Formula	Space group	Case	Functional	Calculated band gap [eV]	lab value
AcBr2F	P63/mmc	-	hybrid DFT (HSE06)	5.27	-
PbCl2-type stannous chloride	-	-	hybrid DFT (HSE06)	3.94	band gap = 3.9 eV (300 K, diffuse reflectance)
RbYO<sub>2</sub>	No. 166	-	hybrid DFT (HSE06)	5.15	-
BaPdHfS<sub>3</sub>	No. 63	-	hybrid DFT (HSE06)	0.88	-
TaSiAs	No. 129	-	rev-vdW-DF2	0.00	-
Sr2SnSe4	Ama2	-	hybrid DFT (HSE06)	2.46	-
K<sub>2</sub>CuBAs<sub>2</sub>	No. 63	-	DFT (r2SCAN)	0.43	-
hexagonal yttrium oxysulphide	No. 164	-	hybrid DFT (HSE06)	4.15	band gap = 4.7 eV
CsCd<sub>13</sub>	No. 226	-	DFT (r2SCAN)	0.00	-
LiTl<sub>4</sub>F<sub>5</sub>	No. 87	-	DD-r2SCANH with spin-orbit coupling	4.05	-
PdBrCl	P21	-	hybrid DFT (HSE06)	1.81	-
Sc3Ga5O12	Pm	-	an optimally tuned hybrid with spin-orbit coupling	5.73	-
Bi2Ta3S6	P-62m	-	DFT (r2SCAN)	0.00	-
BaCaSi	No. 62	start: r²SCAN	GW (G0W0@r2SCAN)	0.73	-
RbPdTlAs2	Cmcm	-	hybrid DFT (HSE06)	0.63	-
NaLi<sub>3</sub>S<sub>2</sub>	No. 31	-	hybrid DFT (HSE06)	4.77	-